DFT results

When Ca2La4As3N2 (space group #139) is calculated with r2SCAN+rVV10, the ħω_p is 2.04 eV, the root-mean-square Fermi velocity is 4.05 ×10⁵ m/s, the interconnect figure of merit ρλ is 50.7 ×10⁻¹⁶ Ω m², the lowest plasma frequency ω_p is 0.42 eV, the maximum plasma energy ħω_p is 2.48 eV and the resistivity scaling figure of merit ρλ for the best axis is 34.4 ×10⁻¹⁶ Ω m².
We ran DFT (r2SCAN) on La2Au3GaAl4 (space group #115) and found that its ħω_p is 4.74 eV, its root-mean-square Fermi velocity is 6.91 ×10⁵ m/s, its interconnect figure of merit ρλ is 15.7 ×10⁻¹⁶ Ω m², its lowest plasma frequency ω_p is 3.30 eV, its maximum plasma energy ħω_p is 5.31 eV and its resistivity scaling figure of merit ρλ for the best axis is 12.5 ×10⁻¹⁶ Ω m².
When Li2Ga (space group #63) is calculated with DFT (r2SCAN), the ħω_p is 5.38 eV, the root-mean-square Fermi velocity is 8.93 ×10⁵ m/s, the interconnect figure of merit ρλ is 15.8 ×10⁻¹⁶ Ω m², the lowest plasma frequency ω_p is 4.32 eV, the maximum plasma energy ħω_p is 6.29 eV and the resistivity scaling figure of merit ρλ for the best axis is 11.7 ×10⁻¹⁶ Ω m².
When Ta3Ni4Si4 (space group Immm) is calculated with DFT (r2SCAN), the ħω_p is 3.26 eV, the root-mean-square Fermi velocity is 2.73 ×10⁵ m/s, the interconnect figure of merit ρλ is 13.6 ×10⁻¹⁶ Ω m², the lowest plasma frequency ω_p is 2.73 eV, the maximum plasma energy ħω_p is 3.81 eV and the resistivity scaling figure of merit ρλ for the best axis is 9.67 ×10⁻¹⁶ Ω m².
We ran DFT (r2SCAN) on Y2Cu2Al3 (space group #12) and found that its ħω_p is 3.64 eV, its root-mean-square Fermi velocity is 4.82 ×10⁵ m/s, its interconnect figure of merit ρλ is 19.4 ×10⁻¹⁶ Ω m², its lowest plasma frequency ω_p is 2.88 eV, its maximum plasma energy ħω_p is 3.98 eV and its resistivity scaling figure of merit ρλ for the best axis is 16.3 ×10⁻¹⁶ Ω m².
We ran DFT (r2SCAN) on Sc4GaGeO (space group Cmcm) and found that its ħω_p is 1.76 eV, its root-mean-square Fermi velocity is 1.86 ×10⁵ m/s, its interconnect figure of merit ρλ is 37.1 ×10⁻¹⁶ Ω m², its lowest plasma frequency ω_p is 1.48 eV, its maximum plasma energy ħω_p is 1.89 eV and its resistivity scaling figure of merit ρλ for the best axis is 31.1 ×10⁻¹⁶ Ω m².
When Ca2NiIr3Ge4 (space group #115) is calculated with DFT (r2SCAN), the ħω_p is 3.95 eV, the root-mean-square Fermi velocity is 4.40 ×10⁵ m/s, the interconnect figure of merit ρλ is 15.2 ×10⁻¹⁶ Ω m², the lowest plasma frequency ω_p is 2.41 eV, the maximum plasma energy ħω_p is 4.53 eV and the resistivity scaling figure of merit ρλ for the best axis is 11.9 ×10⁻¹⁶ Ω m².
We ran DFT (r2SCAN) on Ba6Si2Sb (space group #71) and found that its ħω_p is 1.05 eV, its root-mean-square Fermi velocity is 2.24 ×10⁵ m/s, its interconnect figure of merit ρλ is 112 ×10⁻¹⁶ Ω m², its lowest plasma frequency ω_p is 0.88 eV, its maximum plasma energy ħω_p is 1.31 eV and its resistivity scaling figure of merit ρλ for the best axis is 72.1 ×10⁻¹⁶ Ω m².
When MnSi (space group #14) is calculated with DFT (r2SCAN), the ħω_p is 2.78 eV, the root-mean-square Fermi velocity is 2.76 ×10⁵ m/s, the interconnect figure of merit ρλ is 19.1 ×10⁻¹⁶ Ω m², the lowest plasma frequency ω_p is 2.20 eV, the maximum plasma energy ħω_p is 3.21 eV and the resistivity scaling figure of merit ρλ for the best axis is 15.1 ×10⁻¹⁶ Ω m². In the lab, MnSi (P213) shows a plasma energy of 2.3 eV (infrared optical conductivity).
We ran DFT (r2SCAN) on ScCo4In (space group #186) and found that its ħω_p is 3.12 eV, its root-mean-square Fermi velocity is 2.28 ×10⁵ m/s, its interconnect figure of merit ρλ is 13.6 ×10⁻¹⁶ Ω m², its lowest plasma frequency ω_p is 2.76 eV, its maximum plasma energy ħω_p is 3.29 eV and its resistivity scaling figure of merit ρλ for the best axis is 12.0 ×10⁻¹⁶ Ω m².
When CaAg2 (space group #227) is calculated with DFT (r2SCAN), the ħω_p is 5.24 eV, the root-mean-square Fermi velocity is 6.59 ×10⁵ m/s and the interconnect figure of merit ρλ is 12.9 ×10⁻¹⁶ Ω m².
When Mg3Ir2PtIn3 (space group #189) is calculated with DFT (r2SCAN), the ħω_p is 4.54 eV, the root-mean-square Fermi velocity is 5.75 ×10⁵ m/s, the interconnect figure of merit ρλ is 15.1 ×10⁻¹⁶ Ω m², the lowest plasma frequency ω_p is 3.89 eV, the maximum plasma energy ħω_p is 4.83 eV and the resistivity scaling figure of merit ρλ for the best axis is 13.9 ×10⁻¹⁶ Ω m².
When LaMg3Pd (space group P21/m) is calculated with DFT (r2SCAN), the ħω_p is 3.28 eV, the root-mean-square Fermi velocity is 4.66 ×10⁵ m/s, the interconnect figure of merit ρλ is 22.9 ×10⁻¹⁶ Ω m², the lowest plasma frequency ω_p is 2.91 eV, the maximum plasma energy ħω_p is 3.67 eV and the resistivity scaling figure of merit ρλ for the best axis is 19.4 ×10⁻¹⁶ Ω m².
When Sr2Ag4Zn3Sn (space group #115) is calculated with DFT (r2SCAN), the ħω_p is 4.62 eV, the root-mean-square Fermi velocity is 6.38 ×10⁵ m/s, the interconnect figure of merit ρλ is 16.0 ×10⁻¹⁶ Ω m², the lowest plasma frequency ω_p is 3.64 eV, the maximum plasma energy ħω_p is 5.04 eV and the resistivity scaling figure of merit ρλ for the best axis is 13.5 ×10⁻¹⁶ Ω m².
When ScNbH4 (space group #123) is calculated with DFT (r2SCAN), the ħω_p is 2.74 eV, the root-mean-square Fermi velocity is 2.83 ×10⁵ m/s, the interconnect figure of merit ρλ is 22.0 ×10⁻¹⁶ Ω m², the lowest plasma frequency ω_p is 2.07 eV, the maximum plasma energy ħω_p is 3.03 eV and the resistivity scaling figure of merit ρλ for the best axis is 18.8 ×10⁻¹⁶ Ω m².
When V3AlC (space group Cmcm) is calculated with DFT (r2SCAN), the ħω_p is 2.52 eV, the root-mean-square Fermi velocity is 2.64 ×10⁵ m/s, the interconnect figure of merit ρλ is 22.5 ×10⁻¹⁶ Ω m², the lowest plasma frequency ω_p is 1.84 eV, the maximum plasma energy ħω_p is 2.93 eV and the resistivity scaling figure of merit ρλ for the best axis is 17.1 ×10⁻¹⁶ Ω m².